At the rev-vdW-DF2 level, TaS₂ (P3̄m1) (same cell size and shape as TaSe₂) shows a DOS near E_F (about ±0.2 eV) of 0.631 states/eV per atom and an average Fermi velocity of 4.520 10⁵ m/s.
At the Stillinger-Weber (force field) level, ZnCd₄SeTe₄ (R3m) shows a minimum optical phonon frequency ω_min at the Γ point (imaginary modes negative) of 30.36 cm-1.
As measured, Zn3CdO4 (alloy, P63mc) has a band gap of 2.46 eV (film, near-band-edge luminescence). At the PBEsol level, Zn₃CdO₄ (P4̄m2) shows a calculated minimum direct band gap of 0.184 eV.
At the r2SCAN level, Li₃NaB₂F₁₀ (C2/m) ((001) in-plane biaxial strain of +1%) shows an E(ε) − E(0) of 0.579 meV per atom and a mean in-plane normal stress in the tension-positive convention of 0.861 GPa.
In experiments on AlCu3 (phase not stated), the formation enthalpy is -16.8 kcal/mol (298 K). According to HSE06, L12 AlCu₃ has an E_form of -0.19 eV/atom.
At the HSE06 level, InAlP2 (P-4m2) (at 0.5 GPa) shows a cell parameter a of 4.008 Å, a lattice parameter c of 11.36 Å, a volumetric mass density of 3.708 g cm⁻³, an average nearest-neighbor distance ⟨d_NN⟩ of 2.437 Å, a shortest bond length from In to its first coordination sphere of 2.520 Å and a d_max from In to its first coordination shell of 2.530 Å.
According to HSE06, Ga₆InP₇ (R3m) (at 6 GPa) has a calculated E_gap of 1.78 eV.
At the r²SCAN+D3(BJ)-ATM level, BeHg₄SeTe₄ (R3m) shows an E_form of -0.19 eV/atom.
According to HSE06, Al₄ZnP₄S (R3m) has a minimum optical phonon frequency ω_min at the Γ point (imaginary modes negative) of 63.94 cm-1.
At the PET-MAD-S 1.6 (machine-learned potential) level, Ru5GeSi4 (P4/mmm) shows a c44 of 105.9 GPa, a polycrystalline Poisson's ratio ν (Hill average) of 0.265, a longitudinal sound velocity v_l (polycrystalline) of 6.534 km s⁻¹, a polycrystalline transverse sound velocity of 3.696 km s⁻¹ and an elastic Debye temperature θ_D of 525.5 K.
According to r2SCAN, Pb₂CaSrTeS₃ (Pm) (remark: without LO-TO splitting) has a highest-frequency Γ mode without LO–TO splitting of 228 cm-1.
At the LDA level, MgCaTe₂ (R3̄m) shows a minimum optical phonon frequency ω_min at the Γ point (imaginary modes negative) of 85.97 cm-1.
Experimentally, CsBiS2 (γ) has a band gap of 1.1 eV. According to vdW-DF2, CsBiS2 (R3m) has a calculated E_gap of 1.19 eV.
At the r²SCAN+rVV10 level, Pb₂CdAs₂ (R3̄m) (same cell size and shape as CdSn₂As₂) (remark: without LO-TO splitting) shows a highest-frequency Γ mode without LO–TO splitting of 182 cm-1.
According to r2SCAN, N₂H₈AtCl (F4̄3m) has a volume per atom of 12.2 Å^3/atom.
According to PBEsol, Au₂Nb₃ (I4/mmm) ((001) in-plane biaxial strain of +2.4%) has a calculated E_gap of 0.00 eV.
According to PBEsol, ZnCN₂ (I4̄m2) (remark: without LO-TO splitting) has a highest-frequency Γ mode without LO–TO splitting of 2111 cm-1.
At the HSE06 level, SnCaBa₂Se₃S (Pm) shows a calculated minimum direct band gap of 2.422 eV.
According to r2SCAN, Fr2CuAgO4 (Amm2) (+2% uniaxial strain along [100]) has an E(ε) − E(0) of 3.812 meV per atom and a tension-positive uniaxial stress of 2.501 GPa.
At the GW (G0W0 from PBEsol) level, ZnSiN2 (R-3m) shows a calculated E_gap of 3.50 eV.
According to PET-OMat-S+D3(BJ) (machine-learned potential), ZnMgO₂ (Pmn2₁) has an isotropic average of the lattice thermal conductivity tensor at 300 K of 22.20 W/(m·K) and a Tr(κ_L)/3 at 300 K with zero isotopic mass variance of 23.54 W/(m·K).
At the PBEsol level, CuAg₂ (P4/mmm) shows an E_form of 0.07 eV/atom.
At the r²SCAN+D3(BJ) level, AlZnB₄ (Immm) shows a DOS near E_F (about ±0.2 eV) of 0.122 states/eV per atom.
At the HSE06 level, InGaNAs (Pmn2₁) shows a calculated E_gap of 0.00 eV.
At the optB88-vdW level, Ga5P2As2Sb (R3m) (at 3 GPa) shows a calculated E_gap of 0.00 eV.
According to PET-MAD-S 1.6 (machine-learned potential), ZrBa₂Li₂S₅ (C2/m) has an E_form of -2.06 eV/atom.
According to SCAN, Ca4N2BrI (R-3m) has a volume per atom of 21.5 Å^3/atom.
According to HISS, GaAl₂InP₂Sb₂ (Pm) has a volume per atom of 25.4 Å^3/atom.
At the PBEsol+SOC level, FeCo2Pb (Fm-3m) shows a DOS near E_F (about ±0.2 eV) of 1.175 states/eV per atom, a maximum site-projected spin moment of 2.949 μ_B and a largest orbital moment magnitude on any atom of 0.084 μ_B.
At the PBEsol level, Mg₂Zn₃STe₄ (R3m) (remark: without LO-TO splitting) shows a highest-frequency Γ mode without LO–TO splitting of 365 cm-1.
According to r²SCAN-L, Ta₂ZrWGe₂ (I4mm) has a DOS near E_F (about ±0.2 eV) of 0.551 states/eV per atom.
According to HSE06, Zr₃S₂Se₂Te₂ (P3m1) has a DOS near E_F (about ±0.2 eV) of 0.105 states/eV per atom.